Simulation summary

Task: estimate the PBEsol result for rhombohedral AlB3SbAs3 (R3m).
Answer: volume 17.0 Å³/atom

Measurements on Zn2Te3O8 (C2/c) find a volume of 14.82 Å³/atom (diffraction).
Q: What does PBEsol give for zincospiroffite (Zn2Te3O8)?
A: The volume is 14.5 Å³/atom.

Task: estimate the MACE-MPA-0 (machine-learned potential) result for HfZrTiGeO8 (I-4).
Answer: volume 10.9 Å³/atom

As measured, MoP (P-6m2) has a volume of 14.35 Å³/atom (diffraction).
Q: What does PBEsol give for hexagonal molybdenum phosphide (P-6m2)?
A: The volume is 14.2 Å³/atom.

Q: What does rev-vdW-DF2 give for SnGeBi2Sb2Te8 (C2/m)?
A: The volume is 32.5 Å³/atom.

Task: estimate the PET-OMat-S (machine-learned potential) result for orthorhombic W2CrMoO12 (Imm2).
Answer: volume 14.0 Å³/atom

In experiments on GaP (F-43m), the volume is 20.24 Å³/atom (diffraction).
Task: estimate the PBE+D3(BJ) result for zinc-blende GaP (F-43m).
Answer: volume 20.7 Å³/atom

Q: What does PET-MAD-S 1.6 (machine-learned potential) give for tetragonal Zn2C (P4_2/mnm)?
A: The volume is 12.4 Å³/atom.

Task: estimate the PBE+D3(BJ) result for orthorhombic Sb2SeSI2 (Pmc2_1).
Answer: volume 29.8 Å³/atom

Q: What does r2SCAN give for monoclinic In3GaAl2As6 (Pm)?
A: The volume is 25.5 Å³/atom.

Task: estimate the PBE result for CsRbO2 (Imm2).
Answer: volume 25.3 Å³/atom

Task: estimate the PBE result for MgCd2ZnS3O (Pm).
Answer: volume 21.9 Å³/atom

Measurements on Sc2Si2O7 (C2/m) find a volume of 11.47 Å³/atom (diffraction).
Task: estimate the MACE-MPA-0 (machine-learned potential) result for thortveitite (Sc2Si2O7) (C2/m).
Answer: volume 11.9 Å³/atom

Experimentally, GaAs (F-43m) has a volume of 22.59 Å³/atom (diffraction).
Q: What does PBE give for zinc-blende gallium arsenide?
A: The volume is 23.9 Å³/atom.

In experiments on SrCd (Pm-3m), the volume is 32.07 Å³/atom (diffraction).
Q: What does revPBE give for SrCd (Pm-3m)?
A: The volume is 35.3 Å³/atom.

Q: What does PBE give for tetragonal SnGeO4 (I4_1/a)?
A: The volume is 10.8 Å³/atom.

Task: estimate the rev-vdW-DF2 result for monoclinic Sn2Ge2Se3Te (Pm).
Answer: volume 26.5 Å³/atom

Task: estimate the PBEsol result for trigonal B3As2Sb (P3m1).
Answer: volume 15.1 Å³/atom

Q: What does r2SCAN+SOC give for orthorhombic NaTh (Cmmm)?
A: The volume is 33.6 Å³/atom.

Task: estimate the PBEsol result for cubic Al4PN3 (P-43m).
Answer: volume 12.6 Å³/atom

In the lab, As (R-3m) shows a volume of 21.33 Å³/atom (78 K, diffraction).
Task: estimate the PET-OMAD-S (machine-learned potential) result for gray arsenic (R-3m) (remark: doubtful: it relaxed to a cell whose proportions differ from the given one's by over 8%).
Answer: volume 20.7 Å³/atom

Q: What does PBEsol give for Al2Ni (P-3m1)?
A: The volume is 13.5 Å³/atom.

Q: What does PBEsol give for tetragonal ScInN2 (P4/mmm)?
A: The volume is 12.1 Å³/atom.

As measured, MoS2 (R3m) has a volume of 17.61 Å³/atom (diffraction).
Task: estimate the MACE-MPA-0+D3(BJ) (machine-learned potential) result for rhombohedral molybdenum disulfide.
Answer: volume 17.5 Å³/atom